{"compound": "Pt2Sn2S7Se", "space_group": "P3m1", "system": "neutral Sn_{i}, 36-atom cell, from the pure elements", "method": "PET-OMat-S+D3(BJ) (machine-learned potential)", "energy of formation [eV]": 0.8}
{"compound": "M-yttrium orthoniobate", "system": "neutral V_{Y}, 24-atom cell, from the pure elements", "method": "r²SCAN+rVV10", "energy of formation [eV]": 16.0}
{"compound": "t-hafnium(IV) oxide", "system": "(100) slab, 5.3 Å film", "method": "GGA-PBE", "electron affinity (EA) [eV]": 1.9, "lab value": "HfO2 (phase not stated): electron affinity 2.5 eV"}
{"compound": "AlInSc3N5", "space_group": "Imm2", "method": "DFT-LDA", "calculated smallest direct gap [eV]": 0.957}
{"compound": "HCdOCl", "space_group": "P63mc", "system": "(11-20) slab, 3.7 Å film", "method": "DFT-LDA", "calculated energy band gap [eV]": 3.4}
{"compound": "Bi3Pt2Sb", "space_group": "R-3", "method": "r²SCAN", "mean density of states in a window of roughly ±0.4 eV centred on EF [states/eV per atom]": 0.290}
{"compound": "InBi2SbTe6", "space_group": "Cm", "system": "neutral V_{Te} (site 1 of 6), 30-atom cell", "method": "PBE+D3(BJ)", "mean density of states in a window of roughly ±0.4 eV centred on EF [states/eV per atom]": 0.269}
{"compound": "wurtzite AlN", "space_group": "P63mc", "system": "(11-20) surface, 4.7 Å film", "method": "HSE06@PBE", "ionization energy [eV]": 6.2, "lab value": "AlN (P63mc): ionisation energy 9.5 eV (air-exposed epitaxial film, unchanged after sputter and anneal, synchrotron ARUPS)"}
{"compound": "W3Ni", "space_group": "Pm-3m", "system": "(111) surface, 6.7 Å film", "method": "optB88-vdW", "mean density of states in a window of roughly ±0.2 eV centred on EF [states/eV per atom]": 1.210}
{"compound": "TiNiSi2", "space_group": "P4/mmm", "method": "GGA-PBEsol", "unit-cell parameter a [Å]": 3.771, "c-axis length [Å]": 3.496}
{"compound": "cubic barium dichloride", "system": "(111) slab, 16.7 Å film", "method": "r²SCAN", "ionization energy [eV]": 7.4}
{"compound": "CdNiCl4", "space_group": "C2/m", "system": "sheet, 1 layer", "method": "r²SCAN+rVV10", "electron affinity (EA) [eV]": 5.2}
{"compound": "TiHfGe2O8", "space_group": "Immm", "method": "GGA-PBE", "electron effective mass m* [mₑ]": 0.45}
{"compound": "orthorhombic zinc silicon nitride", "space_group": "Pna21", "method": "GGA-PBEsol", "volume [Å^3/atom]": 10}
{"compound": "ordered Zr0.75Ti1.25N", "space_group": "Amm2", "system": "neutral Ti_{Zr} (site 2 of 3), 24-atom cell, from the pure elements", "method": "AM05", "remark": "doubtful: it includes the strain energy of another functional's geometry", "energy of formation [eV]": 0.0}
{"compound": "ordered Ta0.5Nb0.5P", "space_group": "Cm", "system": "neutral V_{P} (site 2 of 6), 36-atom cell, from the pure elements", "method": "r²SCAN+rVV10", "remark": "doubtful: it includes the strain energy of another functional's geometry", "energy of formation [eV]": 4.6}
{"compound": "Ga2Li3", "space_group": "R-3m", "method": "PET-OMAD-S (machine-learned potential)", "volume [Å^3/atom]": 15, "lab value": "volume 15.30 Å³/atom (diffraction)"}
{"compound": "NbZr2C2N", "space_group": "P-3m1", "system": "Ta_{Nb}, 1 in 4", "method": "GGA-PBEsol", "ΔE_sub [eV]": -0.2}
{"compound": "InAlGa2S6", "space_group": "R3", "method": "GGA-PBEsol", "bulk modulus [GPa]": 92}
{"compound": "Co2NiPtSi8", "space_group": "I4/mmm", "method": "SCAN", "remark": "doubtful: it includes the strain energy of another functional's geometry", "formation energy [eV atom⁻¹]": -0.5}
{"compound": "GaAl2Tl3Se5Te", "space_group": "Cm", "method": "SevenNet-0+D3(BJ) (machine-learned potential)", "formation energy [eV atom⁻¹]": -0.4}
{"compound": "aluminium monoselenide (AlSe)", "space_group": "C2/m", "system": "nanosheet, 2 layers", "method": "DFT-LDA", "ionization energy [eV]": 5.2}
{"compound": "ordered Ga0.75Al0.25N", "space_group": "P3m1", "system": "Se_{N} (site 1 of 4), 1 in 16", "method": "PBE+D3(BJ)", "remark": "doubtful: it includes the strain energy of another functional's geometry", "ΔE_sub [eV]": 3.6}
{"compound": "Sn3AlZr5", "space_group": "P63/mcm", "method": "rVV10", "mean density of states in a window of roughly ±0.4 eV centred on EF [states/eV per atom]": 0.634}
{"compound": "CuO", "system": "(101) film, about 8 Å thick, with Se for the outermost O", "method": "DFT-LDA", "mean density of states in a window of roughly ±0.2 eV centred on EF [states/eV per atom]": 0.553, "maximum spin magnetic moment on a single atom [μB]": 0.000}
{"compound": "SnSiO4", "space_group": "C2221", "system": "(110) surface, 5.1 Å film", "method": "r²SCAN", "electron affinity (EA) [eV]": 5.2}
{"compound": "RhPt3", "space_group": "Pm-3m", "method": "PET-OMAD-S (machine-learned potential)", "ΔH_mix from the Fm-3m end members Rh and Pt [meV/atom]": -16.82}
{"compound": "In4CuAg", "space_group": "I422", "system": "neutral V_{Ag}, 24-atom cell", "method": "GGA-PBEsol", "avg. 1NN radial relaxation around the defect (+ outward, − inward) [Å]": -0.102, "largest displacement of a host atom [Å]": 0.124}
{"compound": "NbTiO4", "space_group": "Cmmm", "system": "(100) slab, 13.2 Å film", "method": "GGA-PBEsol", "mean NN distance [Å]": 1.907, "distance between the top and bottom atomic planes of the slab [Å]": 12.79, "minimum distance between any two atoms [Å]": 1.810}
{"compound": "ordered Sn0.5Ge0.5O2", "space_group": "Cmmm", "system": "(010) slab, 6.6 Å film", "method": "GGA-PBEsol", "E_surf [J/m²]": 1.0}
{"compound": "ordered As2S1.5Se1.5", "system": "nanosheet", "method": "GGA-PBE", "remark": "doubtful", "ionization energy [eV]": 5.3}
{"compound": "ordered SnS0.75Se1.25", "space_group": "Pm", "system": "nanosheet, 2 layers", "method": "HSE03", "calculated energy band gap [eV]": 1.3}